Simulation summary

Pr2Al2Ge [Cmcm] by r2SCAN meta-GGA => V/N 25 Å³ per atom
MoCaSrBaO6 [F-43m] by r2SCAN meta-GGA => formation energy -2.9 eV per atom
AcTiO3 [Pm-3m] by r2SCAN meta-GGA => V/N 13 Å³ per atom
InRu4Zr3 [R-3m], (01-15) face by r2SCAN meta-GGA => vacuum work function 3.7 eV
Au16RuY15 [Fm-3m], (331) face by r2SCAN meta-GGA => surface energy γ 1.0 J m-2
MgCeN2 [R-3m] by r2SCAN meta-GGA => V/N 14 Å³ per atom
Mg3Li2Si2 [R3m] by r2SCAN meta-GGA => bulk modulus 52 GPa
Ta2PdS6 [C2/m] by optB86b-vdW => V/N 19 Å³ per atom [expt.: volume = 19.25 Å³/atom (diffraction)]
AlZr3N2 [P63/mmc], (0001) surface by learned potential, on a structure that it relaxed and DFT didn't => MLIP adsorption energy of CO at the MLIP-relaxed geometry, without DFT relaxation -3.23 eV
ordered In0.75Ga0.25Bi [I-42m] by r2SCAN+rVV10 => magnetic moment per atom 0.0 μB per atom
TiHf2O6 [Pbcn], gap: HSE06, wavelength: 589, thickness: 500 by r2SCAN with independent particles and HSE06's gap, where absorption reaches 1 per μm (remark: by direct transitions alone, 0.06 eV above the indirect gap) => photon energy at which the absorption coefficient reaches 1 μm⁻¹ 5.18 eV
B19 PtNb by r2SCAN meta-GGA (remark: the magnetic order is undecided) => largest atomic magnetic moment 0.39 μB, magnetic polarization J 0.00 T, magnitude of the spin polarization at the Fermi level 0.00 %, energy of the lowest non-ferromagnetic order relative to the ferromagnetic state -7 meV per magnetic atom
SnHgCu2TeS3 [Cm] by HSE06 hybrid DFT => V/N 24 Å³ per atom
SnGa4Sb2Te [P-42m], (110) face by r2SCAN+rVV10 => ionisation energy I at the semilocal level 4.51 eV, CBM depth below vacuum (semi-local functional) 4.44 eV
antiperovskite La3AlN [Pm-3m], (100) surface by RPBE => N adsorption energy (RPBE) -1.78 eV
stannite copper zinc germanium sulfide, (110) face by r2SCAN meta-GGA (remark: may be polar) => surface energy γ 0.6 J m-2
Sn5S7 [C2/m], (20-1) surface by r2SCAN+rVV10 => surface energy γ 0.3 J m-2
tausonite (strontium titanate) by r2SCAN, averaged at 300 K, over all directions => average effective mass of holes 1.84 m_0
A15 AlMo3 [Pm-3n], (100) face by r2SCAN meta-GGA => surface energy γ 3.0 J m-2
PtCd3Hg8Te8S4 [Cm] by r2SCAN+rVV10 => magnetic moment per atom 0.0 μB per atom
CaHg16Be15Te32 [I-4] by HSEsol => V/N 28 Å³ per atom
Ga2PbTe4 [Cccm], (021) face by r2SCAN+rVV10 => surface energy γ 0.3 J m-2
Zr26NbP27 [Fm-3m] by r2SCAN meta-GGA => magnetic moment per atom 0.0 μB per atom
Al2CoFe4 [R-3m], (11-20) face, slab: large by BEEF-vdW, on RPBE's structures => BEEF-vdW hydrogen adsorption energy E_ads -0.61 eV, BEEF-vdW nitrogen adsorption energy E_ads -0.84 eV, BEEF-vdW adsorption energy difference (H minus N) 0.23 eV